Calculated properties

We ran DFT-HSE06 on the (11-20) surface plane of Ga2BP3 (space group P3m1) (5.4 Å thick) and found that its nearest-neighbor distance averaged over all atoms is 2.139 angstrom, its geometric slab thickness excluding atomic radii is 4.342 angstrom and its minimum nearest-neighbour distance is 1.914 angstrom.
When YMo4Cu3O12 (yttrium molybdenum copper oxide) (space group Im-3) is calculated with DFT-r2SCAN, the formation energy is -1.84 eV per atom.
We ran r2SCAN+rVV10+SOC on CaScAu4 (space group P4/mmm) (remark: doubtful: it includes the strain energy of another functional's geometry) and found that its formation energy is -0.74 eV per atom.
When the (100) surface plane of Mg3Hf2TaN6 (magnesium hafnium tantalum nitride) (space group C2/m) (19.9 Å thick) is calculated with DFT-PBEsol, the work function is 2.41 eV.
When the (010) surface plane of Cu2HgSiSSe3 (space group Cm) (12.0 Å thick) is calculated with HISS, the computed band gap Eg is 1.98 eV.
When a 2D form of HBiSe2O6 (space group Cc) (3 monolayers) is calculated with DFT (LDA), the directionally averaged hole effective mass (harmonic mean) is 2.553 m_0.
When In2Al6SnSb7 (indium aluminum tin antimonide) (space group Imm2) (intermediate pair configuration) is calculated with PET-OMAD-S (machine-learned potential) (remark: doubtful: the cells may differ in a second way, such as a distortion that only some of them made, so their differences needn't come from the stated change), the pair interaction energy E_int (negative values indicate attraction) is -0.100 eV.
When a substitutional As impurity at the Fe site (AsFe) in Co2FeSi (cobalt iron silicide) (space group Fm-3m) (1/8 substitution) is calculated with DFT-HSE06 (remark: doubtful: it includes the strain energy of another functional's geometry), the substitution energy E_sub is 2.14 eV.
When a 2D form of PdTa2Te6 (palladium tantalum telluride) (space group C2/m) (2 monolayers) is calculated with rev-vdW-DF2, the average DOS within approximately ±0.2 eV of the Fermi level is 0.281 states/eV per atom.
We ran r2SCAN+SOC on the (11-20) surface plane of ZrNb3CN3 (space group P3m1) (6.1 Å thick) and found that its average DOS within approximately ±0.2 eV of the Fermi level is 0.581 states/eV per atom.
As measured, bulk ZrTiO4 (alloy, Pbcn) has a band gap of 3.65 eV (diffuse reflectance at room temperature). When the (110) surface plane of ZrTiO4 (zirconium titanium oxide) (space group I4_1md) (9.4 Å thick) is calculated with DFT-HSE06, the computed smallest direct gap is 4.703 eV.
We ran DFT-HSE06 on a neutral O interstitial defect (O_i) in intermetallic TaZn7 (space group Fm-3m) (cell size N_atoms = 32) and found that its average DOS within approximately ±0.4 eV of the Fermi level is 0.265 states/eV per atom.